DFT results

Crystal & Symmetry & System & Theory & Result & measured \\
\hline
Al$_2$InSc$_2$N$_5$ & R-3m & neutral missing N atom (V$_{N}$) (next to 3 Al and 3 Sc), 40-atom simulation cell & PBEsol & calculated maximum bandgap in the neighbourhood of the Fermi energy 0.264 eV; calculated electronic gap between occupied and empty levels 0.000 eV & - \\
Al$_2$CuPt (100) surface & P2$_1$ & 14.2 Å slab & PBEsol & surface formation energy 1.82 J/m2 & - \\
aluminium antimonide (110) surface & - & 17.4 Å slab & HSE06@PBE & ionization potential (IP) 5.12 eV & ionisation energy 5.22 eV ((110) face) \\
MoTaS$_3$Se & P3m1 & As substituting for S (As$_{S}$) (site 3 of 3), 1 of 12 replaced & LDA & density of electronic states g(E) within roughly 0.4 eV on either side of the Fermi level 0.386 states/eV per atom & - \\